Formula; Symmetry; System; Theory; Remark; Result; experiment
Ir4Pd4GeSi7; Pm; -; GGA-PBEsol; -; DOS near E_F (about ±0.4 eV) 0.240 states/eV per atom; -
rhombohedral Sb₂Se₃; R-3m; -; MACE-MPA-0+D3(BJ) (machine-learned potential); -; lowest Γ-point phonon frequency excluding acoustic modes (imaginary reported as negative) 56.28 cm-1; -
Re₂WTiTe₈; Pm; -; rev-vdW-DF2; -; DOS near E_F (about ±0.4 eV) 0.453 states/eV per atom; -
Cd2Sb2O7; C2/m; -; r²SCAN; -; electron band mass 0.28 m₀; -
HfMo2CN2; P3m1; -; GGA-PBEsol; -; ΔH_f -0.68 eV per atom; -
B₂PN; -; atomically thin sheet, -1.5% in-plane biaxial strain; WC; -; lowest Γ-point phonon frequency excluding acoustic modes (imaginary reported as negative) 30.09 cm-1; -
LuTaO4; P-4m2; -; RPBE; -; mean atomic volume 11.6 Å^3/atom; LuTaO4 (P2/c): volume = 11.92 Å³/atom (diffraction)
SnGeO4; Cmmm; -; PBE+D3(BJ); doubtful: it includes the strain energy of another functional's geometry; ΔH_f -1.71 eV per atom; -
ordered Ta₀.₅Nb₀.₅Al₃; C2/m; -; DFT-LDA; -; DOS near E_F (about ±0.2 eV) 0.136 states/eV per atom; -
cubic perovskite NaTaO₃; -; [110]–[001] shear strain: +4.5%; PBE0@PBE; -; calculated minimum vertical band gap 5.379 eV; unstrained NaTaO3 (orthorhombic perovskite, Pnma): band gap = 4.0 eV
ordered Si₀.₂₅Ge₁.₇₅Mo; Pm; -; r²SCAN; -; "d_min(Mo–first shell) 2.544 Å; longest Mo–neighbour distance in the first coordination sphere 2.879 Å"; -
Fe₂Co₂Ni; R3m; ε_biax = -1.5% in the (0001) plane; GGA-PBE; -; "lattice parameter a 2.471 Å; c lattice constant 31.30 Å; ρ 8.674 g/cc; average distance from each atom to its closest neighbor 2.465 Å; d_min(Fe–first shell) 2.471 Å; longest Fe–neighbour distance in the first coordination sphere 2.602 Å"; -